Calculated properties

Crystal & Symmetry & System & experiment & Functional & Result \\
\hline
K3 Lu1 O7 Si2 & P6$_3$/mmc, #194 & - & - & DFT (r2SCAN) & E$_f$ -2.9 eV atom⁻¹ \\
As1 Mo1 Te1 & R-3m, #166 & NM calculation & - & r2SCAN+D4 & theoretical energy gap 0.8 eV \\
AgCu2Se2 & P-421m & - & - & DFT (r2SCAN) & volume per atom 19 Å^3/atom \\
CoPS & Pca21 & - & - & DFT (r2SCAN) & volume per atom 13 Å^3/atom \\
Pb4 S1 Te3 & Pm-3m, #221 & - & - & hybrid DFT (HSE06) & theoretical energy gap 0.3 eV \\
LaTiSbO6 & P312 & - & - & DD-r2SCANH with spin-orbit coupling & theoretical energy gap 5.6 eV \\
Al2 Ca1 P2 & P6$_3$/mmc, #194 & - & - & hybrid DFT (HSE06) & theoretical minimum direct band gap 2.46 eV \\
As2 Ca1 Cu2 Li2 & R-3m, #166 & - & - & DFT (PBEsol) & net magnetic moment μ 0.0 Bohr magnetons per atom \\
Ge2 Hf1 Te5 & Cmcm, #63 & - & - & hybrid DFT (HSE06) & theoretical minimum direct band gap 0.71 eV \\
NaAlTe2 & I4/mcm & - & - & r2SCANh & E$_f$ -0.9 eV atom⁻¹ \\
V2O5 & Cmm2 & - & V2O5 (Pmmn): band gap 2.34 eV & hybrid DFT (HSE06) & theoretical energy gap 2.9 eV \\
Bi1 K1 O1 Se1 & P4/nmm, #129 & - & - & hybrid DFT (HSE06) & net magnetic moment μ 0.0 Bohr magnetons per atom \\
Pd1 Pr1 Si3 & I4mm, #107 & - & - & DFT (r2SCAN) & modulus of rigidity 54 GPa; E 140 GPa \\
H3 V2 Zr1 & Cc, #9 & - & - & DFT (r2SCAN) & ρ$_{calc}$ 5.69 g/cm³; energy above the convex hull of competing phases 53 meV atom⁻¹; atomisation energy per atom 4.03 eV atom⁻¹; density of states at the Fermi level 0.43 per eV per atom \\
rosiaite (PbSb$_2$O$_6$) & - & - & volume 14.54 Å³/atom (diffraction) & DFT (r2SCAN) & volume per atom 15 Å^3/atom \\
Ga1 Li1 O2 & I4$_1$/amd, #141 & - & Ga1 Li1 O2 (Pna21): volume 10.75 Å³/atom (diffraction) & hybrid DFT (HSE06) & volume per atom 9 Å^3/atom \\